Computed values

Task: estimate the GW (G₀W₀@r2SCAN) result for CdZnSeS [P3m1, #156].
Answer: calculated E_g 2.5 eV
In experiments on Cd0.5Zn0.5S0.5Se0.5 (wurtzite, P63mc), the band gap is 2.43 eV (film, 300 K, optical transmission).